- CeN (space group Fm-3m, cubic): r2SCAN0 (remark: in its own antiferromagnetic order) magnetic moment per atom 0.00 μ_B/atom
- Li2B4O7 (space group I41cd): r2SCANh elastic constant C33 44.3 GPa, elastic constant C44 58.5 GPa, elastic constant C66 59.0 GPa [measured: C33 = 56.8 GPa (tetragonal (4mm), single crystal), C44 = 57.3 GPa (tetragonal), C66 = 46.4 GPa (tetragonal)]
- SrSn2Se4 (space group Fdd2, orthorhombic), lattice parameters and atomic positions from r2SCAN+rVV10: CAM-B3LYP (remark: it relaxed far from the starting structure) computed Eg (direct) 4.41 eV
- BaTi4O9 (space group Pmmn, orthorhombic): PBE+D3 static dielectric constant 55.4 [measured: static permittivity = 40 (ceramic, approximate, microwave frequency)]
- rock salt SrS: revPBE+D3 computed electronic band gap 2.54 eV [measured: band gap = 4.1 eV]
- Heusler Co2VGa: r2SCANh magnetic moment per atom 0.50 μ_B/atom [measured: saturation moment per atom = 0.48 μB]
- Bi7O5F11 (space group C2, monoclinic): DFT (r2SCAN) lattice parameter a 13.537 Å, b-axis lattice constant 5.538 Å, beta 95.74 ° [measured: a = 13.524, b = 5.529, c = 9.189 Å (293 K, powder X-ray diffraction, on the paper's own axes)]
- Lu2O3 (space group Ia-3): vdW-DF-cx bulk elastic modulus 163 GPa [measured: bulk modulus = 161 GPa (powder, sonic resonance)]
- K2O2 (space group Cmce, orthorhombic): revPBE computed electronic band gap 2.38 eV
- SrGa2S4 (space group Fddd, orthorhombic): DFT (PBE) lattice parameter a 12.350 Å, b-axis lattice constant 20.758 Å, length of lattice vector c 21.215 Å [measured: a = 12.222, b = 20.501, c = 20.843 Å (orthorhombic layered, single crystal, 293 K, Fddd setting, single-crystal XRD, on the paper's own axes)]
- ZrSiO4 (space group I4_1/amd, tetragonal): DFT-LDA bulk elastic modulus 236 GPa [measured: bulk modulus = 227 GPa (zircon, single crystal, 298 K, assumed K' of 6.5; data considered anomalous, high-pressure X-ray diffraction)]
- rock-salt BaSe (space group Fm-3m): optB88-vdW computed electronic band gap 1.98 eV [measured: band gap = 3.58 eV]